compound, space group, case, method, remark, result, observed
BaZrO3, I4/mcm, "zirconium-site vanadium, substitution level 1/8", HSE06, doubtful, computed widest gap in the density of states around E_F 3.071 eV, "undoped BaZrO3 (Pm-3m): band gap = 4.97 eV (powder, 295 K, diffuse reflectance)"
Sc4PAsBi2, P2/m, "neutral V_{Sc} defect (next to 1 As, 3 Bi and 2 P), 32-atom cell, chemical potentials of the pure elements", HSE06, doubtful: it includes the strain energy of another functional's geometry, defect formation enthalpy ΔH_f 3.6 eV, -
RbK2SnSb3, Cm, -, PBEsol, -, minimum distance between any two atoms 2.869 angstrom, -
Ru2NiAgAl6, Amm2, "neutral V_{Ru} defect (next to 9 Al, 1 Ni and 4 Ru), 30-atom cell, chemical potentials of the pure elements", OFR2, doubtful: it includes the strain energy of another functional's geometry, defect formation enthalpy ΔH_f 2.0 eV, -
Hf2V3Rh, R-3m, "Zr_{Hf} defect, substitution level 1/8", r2SCAN, -, length of lattice vector a 5.136 angstrom; c-axis length 12.73 angstrom; average nearest-neighbor distance at the 16-coordinate dopant site 3.063 angstrom; relative variation of the volume per atom 0.280 %, -
3R-LaCuO2, -, "Eu_{La} defect, 6.25% Eu doping", r2SCAN, -, total spin magnetic moment of the cell 6 μB; maximum local spin moment 6.174 μB, -
rhombohedral Ba2BiTaO6, -, "Sn_{Ta} defect, substitution level 1/4", SCAN+rVV10, doubtful: it includes the strain energy of another functional's geometry, substitutional energy 6.0 eV, -
La2AgCu(010) surface, Pmn21, 15.0 Å thick film, HSE12, -, work function 2.4 eV, -
Tl2MnSnCl6(11-20) surface, R-3, 3.7 Å thick film, HSE12, not the ground state, electron affinity (EA) 3.7 eV, -
MgV2O6, C2/c, -, PBEsol, -, computed widest gap in the density of states around E_F 2.900 eV; computed energy gap between occupied and unoccupied states 2.900 eV, -
GaB4P4Sb, I-4, "neutral V_{Sb} defect, 40-site supercell", r2SCAN, -, total spin magnetic moment of the cell 1 μB; maximum local spin moment 0.097 μB, -
WRu6Al5, Cmmm, -, r2SCAN+SOC, -, atomic volume 14 Å3/atom, -
Cu2MnZrS4, Fmm2, "Ga_{Mn} defect, substitution level 1/4", HSE06, "doubtful: the moment doesn't fit the electron count, so bands are partly filled on this k-mesh", computed widest gap in the density of states around E_F 1.478 eV; computed energy gap between occupied and unoccupied states 0.000 eV; total spin magnetic moment of the cell 4.5 μB; maximum local spin moment 4.343 μB, -
In2GaAl3Sb6, P-4m2, "neutral F interstitial, 24-atom cell", HSE06, -, computed widest gap in the density of states around E_F 0.881 eV; computed energy gap between occupied and unoccupied states 0.000 eV, -
CaLaAgTe3, P21/m, -, SevenNet-l3i5+D3(BJ) (machine-learned potential), -, atomic volume 30 Å3/atom, -
ZrReS4, C2/m, "2D slab, 2-layer slab", r2SCAN+rVV10, -, cleaving energy 0.4 J m⁻², -
YMnGe, -, "thin (001)-oriented layer, thickness: approx. 14 Å, indexing: ordered cell, substitution: Mg for outermost Y", HSE06, doubtful, work function 3.5 eV, -
Nb2IrSi2, P4/mbm, -, PET-OMat-S (machine-learned potential), -, VRH shear modulus G 107.9 GPa; Young's modulus (Voigt–Reuss–Hill average) 273.9 GPa; stiffness matrix element C11 369.6 GPa; stiffness matrix element C12 155.0 GPa; stiffness matrix element C13 129.3 GPa; stiffness matrix element C33 253.8 GPa, -
HCuOF, P21/c, "Zn substituting for Cu, 1 in 8", vdW-DF-C09, -, total spin magnetic moment of the cell 1 μB; maximum local spin moment 0.579 μB, -
CaFeNiSi2, I-4m2, -, r2SCAN, -, average DOS within approximately ±0.4 eV of the Fermi level 0.488 states/eV per atom, -
Al6AsSb5, C2, -, r2SCAN, -, formation energy per atom -0.3 eV/atom, -
CsKSiH6, F-43m, -, HSE06, -, computed widest gap in the density of states around E_F 3.216 eV; computed energy gap between occupied and unoccupied states 3.216 eV, -
MoO2Cl2, -, "N substituting for O (site 2 of 2) in a sheet, 25% N", r2SCAN, -, total spin magnetic moment of the cell 1 μB; maximum local spin moment 0.433 μB, -
MgSc2Hf(110) surface, P4/mmm, 4.5 Å thick film, PBEsol, -, average DOS within approximately ±0.2 eV of the Fermi level 1.283 states/eV per atom, -